Compound; Symmetry; Case; Method; Result; experimental value
TaInSr2O6; C2/m; -; HSE06 hybrid DFT; calculated lowest direct bandgap 5.768 eV; TaInSr2O6 (P21/c): band gap = 3.84 eV (powder, diffuse reflectance)
BiSbTe5; Cm; -2% strain applied along the [010] axis; evGW0@r2SCAN; calculated lowest direct bandgap 1.002 eV; -
ordered CdSe0.5Te0.5; I-42d; -; HSE06 hybrid DFT; calculated lowest direct bandgap 1.405 eV; -
ScB4N5; I-4m2; -; HSE06 hybrid DFT; calculated lowest direct bandgap 2.044 eV; -
BaTa2As2O11; R-3m; +2.4% biaxial strain in the (11-20) plane; SG4; calculated lowest direct bandgap 2.722 eV; -
TlSnCl3; R-3; -; r2SCAN0; calculated lowest direct bandgap 5.087 eV; -
AlGaInN3; P3m1; +1% strain applied along the [0001] axis; DFT-LDA; calculated lowest direct bandgap 0.768 eV; -
cubic potassium tantalate; -; +2.4% [110]/[001] shear strain; TASK; calculated lowest direct bandgap 3.731 eV; unstrained KTaO3 (Pm-3m): smallest direct gap = 4.15 eV (295 K, spectroscopic ellipsometry)
MgGe4Se5; C2/m; -; HSE06 hybrid DFT; calculated lowest direct bandgap 0.813 eV; -
CaMg2Al2Se6; P1; -; DD-r2SCANH; calculated lowest direct bandgap 3.734 eV; -
SnCdPbS3; P3m1; -; HSE06 hybrid DFT; calculated lowest direct bandgap 0.933 eV; -
monoclinic TaBiBa2O6; -; biaxial ε∥ = +2%, (100) plane; DD-RSH-CAM; calculated lowest direct bandgap 4.239 eV; TaBiBa2O6 (R-3): band gap = 3.2 eV (film, 40 nm, optical absorption)
downeyite (selenium dioxide); -; -; HISS; calculated lowest direct bandgap 6.130 eV; -
AlGa2PAs2; P3m1; biaxial ε∥ = +0.75%, (0001) plane; GW (G₀W₀@r2SCAN); calculated lowest direct bandgap 2.131 eV; -
ordered KGa0.5In0.5O2; P2/m; -; r2SCAN+D3(BJ)-ATM; calculated lowest direct bandgap 3.341 eV; -
PdTl2O2; Cmc21; -; r2SCAN meta-GGA; calculated lowest direct bandgap 1.005 eV; -
zirconium triselenide; P21/m; biaxial ε∥ = +1.5%, (001) plane; rVV10; calculated lowest direct bandgap 0.631 eV; -
BiZnCsF6; P312; -; r2SCANh; calculated lowest direct bandgap 6.032 eV; -
lanthanum ditelluride; C2/m; +0.75% strain applied along the [100] axis; HSE06 hybrid DFT; calculated lowest direct bandgap 1.499 eV; -
ordered Hf0.2Zr0.8Se2; P-3m1; -; HSE06 hybrid DFT; calculated lowest direct bandgap 1.789 eV; -
ScGaCO; R-3m; -; HSE06 hybrid DFT; "calculated lowest direct bandgap 2.253 eV; harmonic mean of the directional hole effective masses 0.306 m_0"; -
CsBrF2; Pnnm; +1.5% biaxial strain in the (010) plane; HSE06 hybrid DFT; calculated lowest direct bandgap 5.276 eV; -
Pb6S3Se2Te; P3m1; -; HISS; "calculated lowest direct bandgap 1.685 eV; harmonic mean of the directional hole effective masses 0.400 m_0"; -
CaCs2I4; I4/mmm; biaxial ε∥ = +1.6%, (001) plane; HSE06 hybrid DFT; calculated lowest direct bandgap 4.884 eV; -